With r2SCAN, we obtain for Cr2MgS4 [Fd-3m, No. 227] a formation energy per atom of -1.25 eV per atom.

Experimentally, BiTeI (P3m1) has a formation enthalpy of -82.58 kJ/mol (298 K, EMF data of Aliev and Babanly 2008). With r2SCAN+rVV10, we obtain for BiTeI [P3m1] a formation energy per atom of -0.41 eV per atom.

Experiment gives LiPF6 (R-3) a formation enthalpy of -2296 kJ/mol (298.15 K). Calculations on LiPF6 [R-3] with r2SCAN yield a formation energy per atom of -2.96 eV per atom.

In experiments on WSrO4 (I41/a), the formation enthalpy is -1639 kJ/mol, or -2.832 eV/atom (298 K, Barin's thermochemical tables). Calculations on WSrO4 [P4/nbm, No. 125] with r2SCAN yield a formation energy per atom of -2.84 eV per atom.

With r2SCAN+rVV10, we obtain for Mo2WTe2Se4 [P3m1, No. 156] a formation energy per atom of -0.52 eV per atom.

With r2SCAN, we obtain for MgCu2O4 [I41/a, No. 88] a formation energy per atom of -1.28 eV per atom.

Calculations on MgNa4Si2Se6 [C2, No. 5] with r2SCAN yield a formation energy per atom of -1.13 eV per atom.

With r2SCAN, we obtain for Bi2C3O9 [I213, No. 199] a formation energy per atom of -1.43 eV per atom.

Calculations on KAu(NO3)4 [P21/c] with r2SCAN yield a formation energy per atom of -0.47 eV per atom.

Calculations on RbInTe2 [I4/mcm] with r2SCAN+rVV10 yield a formation energy per atom of -0.90 eV per atom.

With r2SCAN, we obtain for Al2PdYb [Cmcm, No. 63] a formation energy per atom of -0.76 eV per atom.

Calculations on LuSBr [Pmmn] with r2SCAN+rVV10 yield a formation energy per atom of -2.23 eV per atom.

Experimentally, PtS2 (P-3m1) has a formation enthalpy of -108.8 kJ/mol. With r2SCAN, we obtain for PtS2 [Fd-3m, No. 227] a formation energy per atom of -0.45 eV per atom.

Calculations on FeRhTeO6 [P42nm] with r2SCAN+U yield a formation energy per atom of -1.31 eV per atom.

Calculations on beta-V3S with r2SCAN yield a formation energy per atom of -0.63 eV per atom.

Calculations on Cd2GeAs4 [Pnma, No. 62] with r2SCAN yield a formation energy per atom of -0.15 eV per atom.

Calculations on CoBa3O5 [I4/mcm, No. 140] with r2SCAN+U yield a formation energy per atom of -2.40 eV per atom.

With r2SCAN, we obtain for Gd2OS2 [P21/c, No. 14] a formation energy per atom of -2.88 eV per atom.

Calculations on TcH3C2O2Cl2 [P-1, No. 2] with r2SCAN+rVV10 yield a formation energy per atom of -0.81 eV per atom.

Calculations on perovskite FeYbO3 with r2SCAN+U yield a formation energy per atom of -2.63 eV per atom.

With r2SCAN+U, we obtain for NiBi12O20 [C2, No. 5] a formation energy per atom of -1.29 eV per atom.

Calculations on CoMgCuO4 [Imma, No. 74] with r2SCAN+U yield a formation energy per atom of -1.57 eV per atom.

Experimentally, ZnSe (F-43m) has a formation enthalpy of -163 kJ/mol (298 K). With r2SCAN, we obtain for ZnSe [R3m, No. 160] a formation energy per atom of -0.85 eV per atom.

With r2SCAN, we obtain for CuLuAs2 [P4/nmm, No. 129] a formation energy per atom of -0.84 eV per atom.